Q: What does MACE-MPA-0 (machine-learned potential) give for Sr$_{2}$AgPdNi$_{2}$Au$_{6}$ (#5)?
A: The bulk elastic modulus is 84 GPa.

Q: What does HSE06 hybrid DFT give for Pb$_{4}$Sn$_{4}$S$_{4}$TeSe$_{3}$ (#8) (remark: doubtful: the cells may differ in a second way, such as a distortion that only some of them made, so their differences needn't come from the stated change)?
A: The theoretical energy band gap is 0.53 eV.

Q: What does r2SCAN meta-GGA give for ordered Mg$_{0.5}$Cd$_{0.5}$Se (#8)?
A: The formation energy from the elements is -1.11 eV/atom.

Task: estimate the r2SCAN meta-GGA result for the (101) surface of KRh2P2 (I4/mmm) (7.4 Å film).
Answer: surface energy 1.07 J/m2

Q: What does DFT (PBEsol) give for a (101) slab of IrRh$_{2}$Al$_{3}$ (#123) (11.3 Å thick)?
A: The electronic DOS in a window of about ±0.2 eV centered on the Fermi energy is 0.309 states/eV per atom.

Q: What does DFT (PBEsol) give for the point defect $\mathrm{Ru_{Ir}}$ (site 3 of 3) in La$_{2}$ScIr$_{4}$Ga$_{3}$ (#21) (site fraction 1/12)?
A: The electronic DOS in a window of about ±0.4 eV centered on the Fermi energy is 0.569 states/eV per atom.

Q: What does r2SCAN meta-GGA give for the point defect $\mathrm{V_{Au}}^{0}$ (next to 12 Au, 1 Cu and 1 Sr) in SrAu$_{11}$Cu (#2) (26 atoms/cell) (remark: doubtful)?
A: The electronic DOS in a window of about ±0.4 eV centered on the Fermi energy is 0.237 states/eV per atom.

Task: estimate the r2SCAN meta-GGA result for vanadium substituting for Si in lutetium pyrosilicate (#12) (site fraction 1/6) (remark: doubtful).
Answer: theoretical maximum bandgap in the neighbourhood of the Fermi energy 2.753 eV
Experiment gives undoped Lu2Si2O7 (C2/m) an optical gap of 7.15 eV (10 K, exciton peak in synchrotron VUV luminescence excitation).

Q: What does r2SCAN meta-GGA give for a neutral Ti vacancy (8-fold site) in Ti3Mo2Ni (P4/mmm) (24-atom cell)?
A: The electronic DOS in a window of about ±0.4 eV centered on the Fermi energy is 1.070 states/eV per atom.

Task: estimate the MACE-MPA-0 (machine-learned potential) result for Co$_{2}$Cu$_{4}$AgAl (#25).
Answer: arithmetic mean of the Voigt and Reuss shear moduli 41.71 GPa, E$_{VRH}$ 113.0 GPa, maximum zone-centre phonon frequency ω$_{max}$ of the modelled cell 260.8 cm⁻¹, ν$_{VRH}$ 0.355, aggregate compressional wave velocity V$_{P}$ 4.715 km/s and transverse elastic wave velocity in the polycrystal 2.236 km/s

Q: What does HSE06 hybrid DFT give for the (110) surface of Sc4FeZn3 (P4/mmm) (9.1 Å film)?
A: The work function is 3.78 eV.

Q: What does HSE06 hybrid DFT give for the (010) surface of Ga5Ge (Cmmm) (6.0 Å film) (remark: doubtful: it includes the strain energy of another functional's geometry)?
A: The surface energy is 0.57 J/m2.

Task: estimate the PET-OMAD-S (machine-learned potential) result for La$_{8}$Bi$_{2}$As$_{3}$PTe$_{2}$ (#12).
Answer: average volume per atom 31.2 Å³ per atom

Q: What does rev-vdW-DF2 give for Ti$_{2}$TaAlC$_{2}$ (#164) (remark: doubtful: it includes the strain energy of another functional's geometry)?
A: The formation energy from the elements is -0.79 eV/atom.

Q: What does DFT-LDA give for the point defect $\mathrm{Cu_{i}}^{0}$ in NaAgV$_{2}$O$_{4}$F$_{4}$ (#13) (48 atoms/cell)?
A: The cell spin magnetic moment is 1 μB and the max. atomic spin moment m$_{s}$ is 0.504 μB.

Task: estimate the rVV10 result for a nanosheet of PtNb$_{2}$Se$_{6}$ (#12) (thickness 1 layer).
Answer: formation energy from the elements -0.55 eV/atom

Task: estimate the r2SCAN meta-GGA result for the (10-10) surface of LuAuIn (P-62m) (20.0 Å film).
Answer: surface energy 1.38 J/m2

Task: estimate the optPBE-vdW result for Pb substituting for Y in Y2AsSb (R-3m) (1 in 14).
Answer: electronic DOS in a window of about ±0.4 eV centered on the Fermi energy 0.231 states/eV per atom

Q: What does GFN1-xTB (tight binding) give for Ta substituting for Ti in a sheet of TiS2 (11.1% Ta)?
A: The electronic DOS in a window of about ±0.4 eV centered on the Fermi energy is 1.464 states/eV per atom.

Task: estimate the r2SCAN meta-GGA result for Au substituting for Pd in RuPdP (F-43m) (1 in 8).
Answer: cell length a 5.576 angstrom, average nearest-neighbor distance at the 4-coordinate dopant site 2.475 angstrom and ΔV$_{atom}$/V$_{atom}$ 0.794 %

Q: What does MACE-MPA-0 (machine-learned potential) give for a (110) slab of Y$_{2}$PtAl (#123) (10.0 Å thick)?
A: The surface energy is 0.98 J/m2.

Q: What does MACE-MPA-0+D3(BJ) (machine-learned potential) give for Al$_{3}$InGa$_{6}$P$_{10}$ (#1)?
A: The aggregate compressional wave velocity V$_{P}$ is 6.199 km/s, the transverse elastic wave velocity in the polycrystal is 3.317 km/s and the Debye temperature derived from elastic moduli is 401.2 K.

Q: What does r²SCAN+D3(BJ) give for Hf$_{3}$PtSe$_{8}$ (#12)?
A: The effective mass of electrons is 0.42 m_e.

Q: What does DFT (PBEsol) give for a (100) slab of MgZn$_{2}$S$_{3}$ (#119) (5.8 Å thick)?
A: The average nearest-neighbor distance is 2.303 angstrom, the film thickness measured between the outermost atomic centers is 4.106 angstrom and the minimum nearest-neighbour distance is 2.258 angstrom.